Simulation summary

When orthorhombic Hf17Ge18 (Cmcm) is calculated with r2SCAN meta-GGA, the net magnetic moment is 0.00 μB/atom. We ran r2SCAN+rVV10 on the (111) face of cubic Be2C (Fm-3m) and found that its surface energy is 1.74 J/m2. We ran G₀W₀@r2SCAN on trigonal Er2O2(CN2) (P-3m1) (remark: 4f levels left out) and found that its computed excess of the least direct gap over the band gap by G0W0, before the exciton is 0.02 eV. We ran r2SCAN meta-GGA on a dilute O solute in Zr4Al2C5 (P-3m1) and found that its heat of solution of O on C's site is -4.48 eV, its heat of solution of O on C's site at saturation is 0.91 eV and its change of volume by one atom of O on C's site is -3.6 Å³. When tetragonal Li2TlZn4GaS8 (P-42m) is calculated with r2SCAN+rVV10, the volume is 20.3 Å³/atom. We ran r2SCAN meta-GGA on WO3 (Cc) and found that its electron self-trapping energy is 0.30 eV and its depth of the self-trapped electron's level is 0.87 eV. We ran r2SCAN meta-GGA on TlRh2O4 (Fd-3m) and found that its shear modulus is 34 GPa and its Young's modulus is 95 GPa. We ran rev-vdW-DF2 on orthorhombic Cs3Li2ZnPSeS (Pmn21) (NSP calculation) and found that its formation energy is -0.95 eV/atom. When alpha-GeS is calculated with rev-vdW-DF2, the density is 4.15 g/cm³ and the energy above competing phases is -82 meV/atom. Experiment gives it a density of 4.24 g/cm³ (orthorhombic, single crystal, calculated from X-ray cell). We ran r2SCAN meta-GGA on monoclinic Ag2SiO3 (C2/c) and found that its net magnetic moment is 0.00 μB/atom. We ran r2SCAN+U on CuAl2O4 (Imma) and found that its largest atomic moment is 0.72 μB, its magnetisation is 0.00 T and its lead of parallel spins over the best other order is -2.2 meV per magnetic atom. When LiYF4 (I41/a) is calculated with rVV10, the volume is 12.2 Å³/atom. In the lab, it shows a volume of 11.93 Å³/atom (diffraction). We ran r2SCAN+rVV10 on orthorhombic Cs3RbPtTe (Pmc21) and found that its net magnetic moment is 0.00 μB/atom. When trigonal Y(BF4)3 (P3121) is calculated with r2SCAN meta-GGA, the density is 2.15 g/cm³, the energy above competing phases is 78 meV/atom and the cohesive energy is 5.42 eV/atom. We ran r2SCAN meta-GGA on cubic Na3Al2V3O12 (Ia-3d) and found that its density is 3.51 g/cm³, its energy above competing phases is -16 meV/atom and its cohesive energy is 5.64 eV/atom. We ran r2SCAN meta-GGA on cubic Ti7WN8 (P-43m) and found that its volume is 9.6 Å³/atom. When inverse spinel Mg2TiO4 (Imma) is calculated with r2SCAN meta-GGA, the net magnetic moment is 0.00 μB/atom. We ran r2SCAN+rVV10 on tetragonal LiZnAsS4 (I-4) and found that its bulk modulus is 33 GPa. When rhombohedral VWC2 (R3m) is calculated with a learned potential, on a structure that the potential relaxed and DFT didn't, the volume by a learned potential, on a structure that it relaxed and DFT didn't is 9.68 Å³ per atom, the formation energy by a learned potential, on a structure that it relaxed and DFT didn't is -0.261 eV per atom and the energy above rivals by a learned potential, on a structure that it relaxed and DFT didn't is 99 meV per atom. When orthorhombic BeAlB3O7 (C2221) is calculated with HSE06 hybrid DFT, the volume is 7.3 Å³/atom. We ran r2SCAN meta-GGA on the (10-1) face of monoclinic CuV(PO4)2 (P21/m) and found that its adsorption energy of CO on a metal or metalloid ion is -0.63 eV. We ran r2SCAN meta-GGA on orthorhombic Ta3Co2Ir9Cd4 (Cmmm) and found that its shear modulus is 78 GPa and its Young's modulus is 204 GPa. When LiIn2GaSb2Te2 (P-4m2) is calculated with G₀W₀@r2SCAN (with r2SCAN's spin-orbit coupling added), the computed least direct gap by G0W0 with spin-orbit coupling is 0.87 eV and the computed excess of the least direct gap over the band gap by G0W0 with spin-orbit coupling is 0.00 eV. When orthorhombic Cs2HfO3 (Cmcm) is calculated with HSE06 hybrid DFT, the computed band gap is 5.38 eV. When the (111) surface of L12 Ni3Ge (Pm-3m) is calculated with r2SCAN meta-GGA, the adsorption energy of whole H2S in r2SCAN is -1.00 eV. When orthorhombic LuAcS3 (Pnma) is calculated with r2SCAN+rVV10, the density is 6.58 g/cm³, the energy above competing phases is -29 meV/atom and the cohesive energy is 6.03 eV/atom. We ran r2SCAN meta-GGA on the (111) face of orthorhombic IrAs2 (Fdd2) (remark: may be polar) and found that its surface energy is 1.61 J/m2. When a neutral hafnium-site vacancy (V_{Hf}) in orthorhombic ZnHfN2 (Pna21) is calculated with r2SCAN meta-GGA, the change of the net moment by a vacancy is 2 μB. When PbSnSeS (Cm) is calculated with HSE06 hybrid DFT, the computed least direct gap is 1.06 eV. When the (11-20) face of hexagonal TlGa3Mo3O11 (P63mc) is calculated with r2SCAN meta-GGA, the ionization energy is 4.90 eV. When monoclinic MgZnAl2GeTe3 (Pc) is calculated with a calculation of effective masses (r2SCAN on HSE06's structure, without spin-orbit coupling), the distance from the holes' edge to the other spin's is 0.00 eV. When the (11-1) face of triclinic LiBi4S7 (P1) is calculated with r2SCAN+rVV10, the surface energy is 0.38 J/m2.